Pb2TeO5 (C2/c): theory against experiment

Density: experiment: 8.806 g/cm³ (ottoite, calculated from X-ray cell) | calculated: HSE 8.63 g/cm³; r2SCAN+rVV10 8.87 g/cm³; r²SCAN 8.7 g/cm³; GGA-PBEsol 8.783 g/cm³; HSE06+D3 9 g/cm³; GGA-PBE 8.32 g/cm³
Volume: experiment: 14.66 Å³/atom (diffraction) | calculated: GGA-PBE 15.52 Å³/atom; SevenNet-0 (machine-learned potential) 15.48 Å³/atom; HSE 14.95 Å³/atom; MACE-MPA-0 (machine-learned potential) 15.65 Å³/atom; HSE06+D3 14.34 Å³/atom; r2SCAN+rVV10 14.56 Å³/atom; GGA-PBEsol 14.7 Å³/atom; r²SCAN 14.84 Å³/atom